DFT results

formula; space group; system; method; remark; result; expt.
Gd8Fe7O24; P-1; -; r²SCAN; -; "maximum local moment m_max 6.87 Bohr magnetons; μ_0M 0.77 T; ferromagnetic stabilization energy relative to the lowest competing magnetic order -89 meV per magnetic atom"; -
Ba4CaPt2In; I4/mcm; -; r²SCAN; -; "maximum local moment m_max 0.29 Bohr magnetons; μ_0M 0.00 T; Fermi-level spin polarization magnitude 0.00 %; ferromagnetic stabilization energy relative to the lowest competing magnetic order -13 meV per magnetic atom"; -
Er3Co2Ge3; Cmcm; -; r²SCAN; -; bulk modulus B 105 GPa; -
PrAlO3; I4/mcm; -; HSE06; 4f levels left out; "theoretical direct band gap 4.64 eV; theoretical E_gap with SO coupling 4.63 eV"; -
YAg6F12; R-3; -; r²SCAN; -; "maximum local moment m_max 0.32 Bohr magnetons; μ_0M 0.12 T; Fermi-level spin polarization magnitude 100 %; ferromagnetic stabilization energy relative to the lowest competing magnetic order 5 meV per magnetic atom"; -
In15IrV15AsO64; P1; -; r2SCAN with spin-orbit coupling; -; "overall single-axis fraction of the VBM spin texture (r2SCAN) 89 %; conduction-band-edge spin splitting calculated with r²SCAN 8 meV; valley splitting at the valence band maximum (r2SCAN) 0.000 meV"; -
Cs2NaYH6; Fm-3m; -; r²SCAN; -; V/N 19.8 A^3/atom; -
Ba2CaOsO6; Fm-3m; -; GGA-PBEsol; -; bulk modulus B 124 GPa; -
Hf6C2N5; P-3m1; (0001) surface; r²SCAN; on (0001), O next to Hf, H to Hf and N; "r2SCAN activation energy for H2O dissociation from the gas phase 0.25 eV; activation barrier E_a for H2O(ads) dissociation calculated with the r2SCAN functional 0.57 eV; TS energy for H2O bond scission calculated with the r2SCAN meta-GGA 0.25 eV"; -
Mo6RhGa; Pm-3; -; r²SCAN; -; magnetic moment per atom 0.00 μB/atom; -
orthorhombic Zr3N4; -; -; HSE06; -; theoretical bandgap energy 0.64 eV; band gap = 1.8 eV (optical absorption)
MoTc2Al; Fm-3m; -; r²SCAN; -; magnetic moment per atom 0.00 μB/atom; -
Li2Ca4SiTe3; Pmmn; -; r²SCAN; -; magnetic moment per atom 0.00 μB/atom; -
CsInSe2; C2/c; -; HSE06; -; theoretical bandgap energy 2.71 eV; CsInSe2 (phase not stated): band gap = 2.81 eV
Ti4Ni2Pt3; Cmmm; neutral Ni monovacancy, Ni-rich; r²SCAN; -; defect formation energy 1.40 eV; -
InTa7Mo2N10; P-6m2; -; r2SCAN+rVV10; -; magnetic moment per atom 0.00 μB/atom; -